r2SCAN+rVV10 run on Mg2P2Se6 (R-3), spin polarisation off finished: mean atomic volume = 24 A^3/atom [experiment: Mg2P2Se6 (R-3): volume 23.91 Å³/atom (diffraction)]